Simulation summary

Na2NiPd2 (C2/m) was studied in SOGGA, where its volume equals 18.9 Å³ per atom.
Within DFT-r2SCAN, Be2 Se3 Zn1 (Cc) ((001)-plane biaxial strain: +3.6%, cell clamped out of plane) (remark: without LO-TO splitting) is found to have a highest zone-center phonon of 493 cm⁻¹.
Cs1 La1 Se2 (R-3m) was studied in DFT-r2SCAN, where its electron effective mass equals 0.57 electron masses.
Al4 In1 N5 (R-3m) was studied in PET-OMat-S+D3(BJ) (machine-learned potential), where its elastic constant C44 equals 155.2 GPa, its Poisson's ratio (Hill average) equals 0.235, its longitudinal speed of sound in a polycrystal equals 9.520 km/s, its transverse speed of sound in a polycrystal equals 5.606 km/s and its elastic Debye temperature equals 887.1 K.
Within DFT-PBEsol, Cs1 Ga1 H1 N1 (P3m1) is found to have an electron effective mass of 0.45 electron masses.
Within MACE-MPA-0 (machine-learned potential), IrPtAl2 (Cmmm) is found to have a lowest optical phonon at the zone centre (negative if imaginary) of 40.25 cm⁻¹.
Cl4 Cu2 Zn1 (P-42m) (same cell size and shape as Cu<sub>2</sub>ZnBr<sub>4</sub>) was studied in DD-RSH-CAM, where its theoretical smallest direct gap equals 5.534 eV.
La3AlO (P4/mmm) was studied in MACE-MPA-0 (machine-learned potential), where its formation energy equals -1.30 eV per atom.
InAlPAs (Pmm2) (+3% biaxial strain in the (001) plane) was studied in DFT-r2SCAN, where its energy relative to the unstrained cell equals 13.55 meV/atom and its mean in-plane stress, positive in tension equals 2.919 GPa.
Experiment gives Al1 As1 O4 (P3121) a volume of 13.63 Å³/atom (293 K, diffraction). Al1 As1 O4 (Cmcm) was studied in DFT (LDA), where its volume equals 10.1 Å³ per atom.
Cl2 Hf1 I4 K2 (C2/m) (under uniaxial strain of -2.4% in the [001] direction) was studied in RS-DDH, where its theoretical smallest direct gap equals 3.968 eV.
Within DFT (LDA), B1 Cl2 K1 Se3 Zn2 (R32) is found to have a lowest optical phonon at the zone centre (negative if imaginary) of -46.60 cm⁻¹.
Within r2SCAN+D3(BJ)-ATM, Ag1 Cu1 Se4 Y2 (Cm) (remark: doubtful: it includes the strain energy of another functional's geometry) is found to have a formation energy of -1.41 eV per atom.
Within DFT-r2SCAN, Au2 Br1 Cs3 (Immm) is found to have a formation energy of -0.91 eV per atom.
Within HISS+SOC, Hf3 Zr1 (Pmm2) is found to have a density of states within about 0.2 eV of the Fermi level of 0.445 states/eV per atom and a mean Fermi velocity of 5.822 10⁵ m/s.
CsOsF6 (R-3) (-3% uniaxial strain along [1-100]) was studied in GAM, where its volume equals 18.6 Å³ per atom.